rev-vdW-DF2 run on FeI2 (P-3m1) finished: density of states within about 0.4 eV of the Fermi level = 1.030 states/eV per atom, largest spin moment on one atom = 3.339 μB; vs observed: ordered moment 3.7 μB (for Fe)
DFT-PBE run on ordered In0.75Ga0.25As (Cm, No. 8) finished: lattice constant a = 7.451 Å, lattice constant b = 4.302 Å, lattice constant c = 14.29 Å, density = 5.255 g/cm³, mean distance to the nearest neighbour = 2.607 Å, mean distance from Ga to its 4 nearest neighbours = 2.568 Å
PET-OMat-S (machine-learned potential) run on Ca2Al3As3 (P4mm, No. 99), V_Ca^× (next to 8 Al and 4 As), 32-atom cell, from the pure elements finished: formation energy = 1.1 eV
WC run on BiSbTe3, sheet finished: electron affinity = 4.5 eV
DFT-PBEsol run on NbGeCSi (P3m1, No. 156) finished: density of states within about 0.2 eV of the Fermi level = 0.348 states/eV per atom, mean Fermi velocity = 5.840 10⁵ m/s
RPBE run on D019 MoCo3, (10-10) slab, 8.8 Å film (remark: doubtful: it includes the strain energy of another functional's geometry) finished: surface energy = 2.8 J/m2
DFT-PBEsol run on B2CS (R3m, No. 160), (11-20) slab, 5.8 Å film finished: calculated smallest direct gap = 1.049 eV
RPBE+D3 run on zinc-blende AlAs (F-43m) finished: bulk modulus = 71 GPa; vs observed: bulk modulus 77 GPa (zincblende)
optB86b-vdW run on orthorhombic GeSe, nanosheet, 1 layer (remark: doubtful: it includes the strain energy of another functional's geometry) finished: formation energy = -0.1 eV/atom
HSE06@PBE run on ordered Mg0.5Cd0.5S0.5Se0.5 (P3m1, No. 156) finished: calculated band gap = 2.7 eV
DFT-PBEsol run on RuNiGe2 (P21, No. 4), (001) slab, 14.2 Å film finished: surface energy = 2.2 J/m2
DFT-PBEsol run on Ga3AlAs4 (P3m1), (11-20) surface, 4.1 Å film (remark: doubtful: it includes the strain energy of another functional's geometry) finished: surface energy = 0.6 J/m2
PBE+D3(BJ) run on zinc-blende GaSb (F-43m, No. 216) finished: volume = 29 Å³/atom
DFT-PBEsol run on A15 Ti3Sb, V_Sb^×, 32-atom cell (remark: doubtful: the average over energy may be far from the value at the Fermi level itself, and can even change the other way) finished: density of states within about 0.4 eV of the Fermi level = 1.540 states/eV per atom
DFT-PBE run on boron subarsenide (B6As) (remark: doubtful: it includes the strain energy of another functional's geometry) finished: formation energy = -0.2 eV/atom
r2SCAN+SOC run on hcp Ru (P63/mmc, No. 194), (0001) slab, 6.4 Å film finished: density of states within about 0.2 eV of the Fermi level = 0.866 states/eV per atom
rigid-ion Morse (force field) run on ordered Ba0.5Sr0.5TiO3 (I4mm, No. 107) (remark: doubtful) finished: volume = 12 Å³/atom
r2SCAN+rVV10 run on SiGe (Iba2) (remark: doubtful: it includes the strain energy of another functional's geometry) finished: formation energy = 0.2 eV/atom
WC run on CaCdF4 (R-3m, No. 166), Au_Ca, 1 in 4 finished: calculated widest gap near the Fermi level = 1.471 eV, calculated gap between filled and empty levels = 0.747 eV
PET-OMAD-S (machine-learned potential) run on ordered WS1.5Te0.5 (Imm2, No. 44), S_W^× (site 3 of 3), 24-atom cell, from the pure elements (remark: doubtful: it includes the strain energy of another functional's geometry) finished: formation energy = 5.0 eV
DFT-PBEsol run on MgGa2GeN4 (Pmm2, No. 25) finished: lattice constant a = 3.184 Å, lattice constant b = 6.484 Å, lattice constant c = 4.508 Å
optB88-vdW run on ordered PbSn0.5Ge0.5S2 (Pm, No. 6) (remark: doubtful: it includes the strain energy of another functional's geometry) finished: formation energy = -0.6 eV/atom
DFT-PBEsol run on TiWN2 (P-6m2), (11-20) surface, 7.1 Å film finished: mean distance to the nearest neighbour = 2.066 Å, distance between the film's outermost nuclei = 5.575 Å, shortest distance between two atoms = 1.983 Å
DFT-r2SCAN run on Ta3V3B4 (P2/m, No. 10), N_B (site 1 of 2), 25% N finished: lattice constant a = 5.961 Å, lattice constant b = 3.129 Å, lattice constant c = 5.942 Å, mean distance from the doped site to its nearest neighbour = 2.137 Å, change in volume per atom = -1.819 %